According to DFT-r2SCAN, monoclinic CsLiCdO$_{2}$ (C2/m) (remark: doubtful) has a hole mass (harmonic mean over directions) of 2.302 m_e.

At the PET-OMat-S (machine-learned potential) level, TaNi2Si2 (I4/mmm) shows an elastic constant C44 of 87.71 GPa, a Poisson's ratio (Hill average) of 0.345, a longitudinal speed of sound in a polycrystal of 5.628 km/s, a transverse speed of sound in a polycrystal of 2.735 km/s and an elastic Debye temperature of 390.2 K.

According to DFT-PBEsol, orthorhombic CaAs$_{2}$ (Cmcm) (remark: doubtful) has a density of states within about 0.2 eV of the Fermi level of 0.214 states/eV per atom.

At the GFN1-xTB (tight binding) level, rhombohedral Al$_{2}$GaP$_{3}$ (R3) shows a volume of 21.7 Å³/atom.

According to PET-OMAD-S (machine-learned potential), orthorhombic IrCu$_{2}$Al$_{4}$ (Cmmm) has a volume of 14.3 Å³/atom.

As measured, unstrained KNbO3 (distorted perovskite, Amm2) has a density of 4.62 g/cm³. According to DFT-r2SCAN, rhombohedral potassium niobium oxide (+0.8% equibiaxial strain in (11-20)) has a lattice constant c of 7.041 Å, a density of 4.544 g/cm³, a mean distance to the nearest neighbour of 2.063 Å, a shortest distance from K to its first shell of neighbours of 2.764 Å, a longest distance from K to its first shell of neighbours of 2.960 Å and a strain normal to the (11-20) plane of -0.483 %.

At the DFT-PBEsol level, trigonal CoAuCu (P3m1) (+3% equibiaxial strain in (11-20)) shows a lowest optical phonon at the zone centre (negative if imaginary) of 64.25 cm⁻¹.

At the DFT-HSE06 level, tetragonal CaBiO$_{2}$I (I4mm) shows a lattice constant a of 3.984 Å, a lattice constant c of 13.59 Å, a density of 6.279 g/cm³ and a mean distance to the nearest neighbour of 2.495 Å.

According to HSE12s+SOC, hexagonal LaCu$_{3}$Al$_{2}$ (P6/mmm) has a volume of 17.5 Å³/atom.

At the DFT-PBEsol level, tetragonal La$_{2}$NbAsO$_{8}$ (I-4m2) (-1% equibiaxial strain in (100)) (remark: without LO-TO splitting) shows a highest zone-center phonon of 881 cm-1.

At the SOGGA level, tetragonal lead diselenide (PbSe$_{2}$) (I4/mcm) (at p = 1.5 GPa) shows a volume of 25.1 Å³/atom.

According to DFT-r2SCAN, NiIr7 (Fm-3m) has a density of 20.96 g/cm³, a mean distance to the nearest neighbour of 2.699 Å, a lattice constant a of 7.635 Å and a mean distance from the Ni site to its 12 nearest neighbours of 2.699 Å.

At the DFT-r2SCAN level, Sc3Ga2Al2N7 (R-3m) shows a volume of 9.9 Å³/atom.

According to rev-vdW-DF2, tetragonal PtAgCu$_{2}$ (I4/mmm) has a volume of 14.0 Å³/atom.

Experimentally, ZnO (P63mc) has a volume of 11.90 Å³/atom (293 K, diffraction). According to PET-OMAD-S+D3(BJ) (machine-learned potential), wurtzite ZnO (P63mc) has a volume of 11.6 Å³/atom.

According to r2SCAN+D3(BJ), Sc4OSe3 (Cmmm) (on the lattice of Sc4CSe3) (remark: doubtful: the average over energy may be far from the value at the Fermi level itself, and can even change the other way) has a density of states within about 0.2 eV of the Fermi level of 0.409 states/eV per atom.

According to DFT-HSE06, Ti3MoIr2 (Cmmm) (+1% biaxial strain in the (001) plane, other dimensions held) (remark: without LO-TO splitting) has a highest zone-center phonon of 300 cm-1.

At the DFT-PBEsol level, tetragonal gold monochloride (AuCl) (I4$_{1}$/amd) (+1.5% equibiaxial strain in (001)) shows a computed band gap of 1.59 eV.

At the MACE-MPA-0 (machine-learned potential) level, tetragonal Pb$_{5}$Au$_{2}$O$_{8}$ (I4/mmm) shows a formation energy of -0.86 eV/atom.

At the DFT-r2SCAN level, LaO (I-43m) shows a lattice constant a of 7.475 Å, a density of 4.926 g/cm³ and a mean distance to the nearest neighbour of 2.353 Å.

According to PBE0, orthorhombic Al$_{2}$PSb (Pmc2$_{1}$) (+1% equibiaxial strain in (001)) has a computed smallest direct gap of 2.088 eV.

At the PET-MAD-S 1.6 (machine-learned potential) level, Nb3Te4 (P63/m) (remark: without LO-TO splitting) shows a highest zone-center phonon of 243 cm-1.

According to DFT-PBEsol, tetragonal CaPbCl$_{4}$ (P4/mmm) has an elastic constant C13 of 23.82 GPa, an elastic constant C33 of 85.07 GPa, an elastic constant C44 of 6.35 GPa, a Poisson's ratio (Hill average) of 0.363, a longitudinal speed of sound in a polycrystal of 3.816 km/s and a transverse speed of sound in a polycrystal of 1.769 km/s.

At the DFT-r2SCAN level, orthorhombic ScIn$_{2}$AlN$_{4}$ (Cmmm) shows a lowest optical phonon at the zone centre (negative if imaginary) of 79.15 cm⁻¹.